Calculated properties

| Compound | Space group | System | Theory | Result | experiment |
|---|---|---|---|---|---|
| Li5Pb6 | Immm | - | DFT (PBE) | volume 24 Å³/atom | - |
| NaPSn | R3m, No. 160 | - | r2SCAN+rVV10 | energy above competing phases 13 meV/atom | - |
| PbV2O6 (lead(II) metavanadate) | R3m, No. 160 | - | hybrid DFT (HSE06) | calculated band gap 2.9 eV | PbV2O6 (Pnma): band gap = 2.6 eV |
| CsICl2 | R-3m | - | r2SCAN+rVV10 | energy of formation -1.4 eV/atom | formation enthalpy = -511 kJ/mol (powder, reaction calorimetry with aqueous silver nitrate) |
| Al2Sc | I41/amd, No. 141 | - | DFT (LDA) | density 3.18 g/cm³; states at Fermi level 0.67 per eV per atom | Al2Sc (Fd-3m): density = 3.017 g/cm³ (X-ray density) |
| PdSe5Ta2 | Cmcm, No. 63 | - | r2SCAN+rVV10 | density 7.78 g/cm³; energy above competing phases 27 meV/atom; cohesive energy 5.12 eV/atom; states at Fermi level 0.12 per eV per atom | - |
| Ba2CeO5Rb2 | C2, No. 5 | temperature: 300 | DFT (r2SCAN) | share of the heat-carrying phonons' scattering that is by four-phonon collisions at 300 K by the Boltzmann equation in r2SCAN 11 %; free path beyond which half of the heat is carried at 300 K by the Boltzmann equation in r2SCAN 17.5 nm | - |
| Li4Na5S12Ta3 | Pmn21, No. 31 | - | DFT (r2SCAN) | density 2.99 g/cm³; energy above competing phases 22 meV/atom; cohesive energy 4.31 eV/atom | - |